Computed values

According to DFT (LDA), K2BeGeTe4 (space group I-4, no. 82) has a theoretical band-gap energy of 0.76 eV.

According to vdW-DF, CrMo2Co6Zn3 (space group Cmmm) has a theoretical band-gap energy of 0.00 eV.

At the DD-r2SCANH level, MgBi2Te4 (space group R-3m) (+2.4% shear strain between [0001] and [1-100]) shows a theoretical band-gap energy of 1.24 eV.

According to PBEsol+D3(BJ), As2S3 (diarsenic trisulfide) (space group Pnma, no. 62) has a theoretical band-gap energy of 0.98 eV. Experimentally, As2S3 (monoclinic alpha (orpiment), P21/c) has a band gap of 2.7 eV (optical absorption).

According to evGW0@r2SCAN, KInC2O6 (space group R-3) has a theoretical band-gap energy of 6.86 eV.

According to MS-B86bl, Ca2BeSbBi (space group Cmc21) has a theoretical band-gap energy of 0.41 eV.

According to rVV10, NbW3O8 (space group R3m) has a theoretical band-gap energy of 0.00 eV.

At the B1WC level, GaAl5As6 (space group P-4m2, no. 115) shows a theoretical band-gap energy of 2.12 eV.